First-principles data

r2SCAN gives C1 N3 Nb1 Ta3 (Pm, #6) an average volume per atom of 10.9 A^3/atom.
SevenNet-l3i5 (machine-learned potential) gives Ag1 Na1 O2 (C2/c, #15) an average volume per atom of 16.1 A^3/atom.
r2SCAN predicts that 2H-SiGe (-1.2% isotropic strain within the (0001) plane) has an average volume per atom of 20.8 A^3/atom.
mBEEF predicts that Al2 Ir3 Zr2 (R-3m, #166) has an average volume per atom of 17.1 A^3/atom.
PBEsol gives Ga2 Ir1 Sc1 (Cmcm, #63) (+3% uniaxial deformation along [010]) an average volume per atom of 16.5 A^3/atom.
SevenNet-0 (machine-learned potential) gives As2 O2 Se1 (I4/mmm, #139) an average volume per atom of 15.2 A^3/atom.
r2SCAN gives S1 Se1 Sn2 (C2/m, #12) an average volume per atom of 25.9 A^3/atom.
Experimentally, Sb2 Te3 (R-3m) has a volume of 31.24 Å³/atom (diffraction). PBEsol gives Sb2 Te3 (P21/m, #11) an average volume per atom of 33.5 A^3/atom.